| compound | space group | case | functional | remark | result | experiment |
|---|---|---|---|---|---|---|
| orthorhombic BeSiN2 | Pna2_1, orthorhombic | - | DFT-HSE06 | - | computed width of the largest electronic gap close to EF 6.491 eV; computed HOMO-LUMO gap 6.491 eV | - |
| rock-salt CdS | Fm-3m | - | DD-r2SCANH | - | computed width of the largest electronic gap close to EF 1.489 eV; computed HOMO-LUMO gap 1.489 eV | CdS (P63mc): band gap = 2.42 eV |
| rhombohedral In2O3 | - | sodium on the indium site (Na(In)), 1 in 16 | DFT-PBEsol | - | computed width of the largest electronic gap close to EF 1.199 eV; computed HOMO-LUMO gap 0.000 eV | undoped In2O3 (corundum (α), R-3c): optical gap = 3.7 eV |
| Sn5Cd4GeO16 | P-1, triclinic | neutral oxygen monovacancy (V(O)) (site 7 of 8), 26-atom cell | RS-DDH | doubtful | computed width of the largest electronic gap close to EF 1.409 eV | - |
| Sc3InAl4N8 | Cm | Ge substituting for Al (site 4 of 4), 1 in 8 | DFT-HSE06 | - | computed width of the largest electronic gap close to EF 2.220 eV; computed HOMO-LUMO gap 0.000 eV | - |
| CdMgTe2 | Pmm2, orthorhombic | - | DFT-HSE06 | - | computed width of the largest electronic gap close to EF 2.271 eV; computed HOMO-LUMO gap 2.271 eV | - |
| Y2O2BrI | P4mm, tetragonal | selenium on the bromine site (Se(Br)), 1 in 4 | rVV10 | - | computed width of the largest electronic gap close to EF 3.000 eV; computed HOMO-LUMO gap 0.024 eV | - |
| Cd3Hg2STe4 | R3m | Al substituting for Hg (next to 4 Te), 1 in 8 | DFT-HSE06 | - | computed width of the largest electronic gap close to EF 0.495 eV; computed HOMO-LUMO gap 0.000 eV | - |
| MgZnS2 | Pna21 | neutral S vacancy (site 2 of 2), 32-atom cell | DFT-r2SCAN | - | computed width of the largest electronic gap close to EF 2.848 eV; computed HOMO-LUMO gap 2.848 eV | - |
| MoWS3Se | - | two-dimensional structure | r2SCAN+rVV10 | - | computed width of the largest electronic gap close to EF 1.749 eV; computed HOMO-LUMO gap 1.749 eV | - |
| TlYSeTe | R3m, rhombohedral | - | DFT-PBEsol | - | computed width of the largest electronic gap close to EF 0.568 eV; computed HOMO-LUMO gap 0.568 eV | - |
| Cs2NaAsBr6 | Fm-3m | neutral Cu interstitial, 30-atom cell | DFT-r2SCAN | - | computed width of the largest electronic gap close to EF 0.906 eV; computed HOMO-LUMO gap 0.786 eV | - |